| formula | space group | system | theory | atomic volume [A^3/atom] | experiment |
|---|---|---|---|---|---|
| rhombohedral Co2PtNi2 | R3m, No. 160 | biaxial ε_∥ = +2.4%, (0001) plane | DFT (PBEsol) | 12 | - |
| monoclinic Pt3Ge | C2/m, No. 12 | at a pressure of 6 GPa | DFT (PBE) | 15 | - |
| orthorhombic SrSi6N8 | Imm2, No. 44 | - | r2SCAN meta-GGA | 12 | volume = 11.64 Å³/atom (diffraction) |
| YTlTe2 | I4/mcm | - | PET-MAD-S 1.6 (machine-learned potential) | 36 | - |
| Si5Ge4Sn | R3m | at 4 GPa | LAK | 22 | - |
| Mg2FeAs2O8 | P21/c | - | PBE+U | 14 | - |
| Cd3Sn5O8 | P4mm | - | PBE+D3(BJ) | 18 | - |
| orthorhombic Sr2Bi2O4BrCl | Amm2, No. 38 | biaxial ε_∥ = -1.5%, (001) plane | DFT (PBE) | 21 | - |
| LiAlSi2N4 | I-4 | - | DFT (PBE) | 10 | - |
| tetragonal TiNbN2 | P4/mmm, No. 123 | - | rev-vdW-DF2 | 10 | - |
| orthorhombic TiTaNbN3 | Imm2, No. 44 | biaxial ε_∥ = +3.6%, (010) plane | DFT-LDA | 11 | - |
| wurtzite boron nitride | - | biaxial ε_∥ = +0.75%, (0001) plane | DFT (PBE) | 6 | unstrained BN (F-43m): volume = 5.91 Å³/atom (diffraction) |
| monoclinic MnFeCo2 | P2/m, No. 10 | uniaxial strain ε = +2% along [100] | DFT (PBE) | 12 | - |
| tetragonal FeCoSi4 | P4/mmm, No. 123 | - | MACE-MPA-0 (machine-learned potential) | 13 | - |
| trigonal CaMg2Bi2 | P-3m1, No. 164 | - | DFT (PBEsol) | 29 | volume = 29.76 Å³/atom (diffraction) |
| monoclinic TiSnS4 | P2/m, No. 10 | - | r2SCAN+rVV10 | 21 | - |
| orthorhombic strontium titanium trioxide | Amm2, No. 38 | - | PET-OMAD-S (machine-learned potential) | 12 | SrTiO3 (Pm-3m): volume = 11.85 Å³/atom (diffraction) |
| hexagonal stannous selenide | P63/mmc, No. 194 | - | PET-OMat-S (machine-learned potential) | 28 | SnSe (Fm-3m): volume = 27.27 Å³/atom (diffraction) |
| NbFe6Sn6 | P6/mmm | - | DFT (PBEsol) | 16 | - |
| O3-type sodium thiochromite | R-3m, No. 166 | - | r2SCAN meta-GGA | 18 | volume = 17.77 Å³/atom (300 K, diffraction) |
| Hf2Rh3Zn3 | P4mm | +0.5% biaxial strain in the (001) plane | PET-OMAD-S (machine-learned potential) | 15 | - |
| α-cristobalite-like CO2 | P41212 | - | SevenNet-l3i5 (machine-learned potential) | 8 | CO2 (Pa-3): volume = 14.82 Å³/atom (150 K, diffraction) |
| trigonal SiGe11 | P3m1, No. 156 | uniaxial strain ε = +0.75% along [11-20] | DFT (PBE) | 24 | - |
| tetragonal Co2NiCu | I4/mmm, No. 139 | - | DFT (PBE) | 11 | - |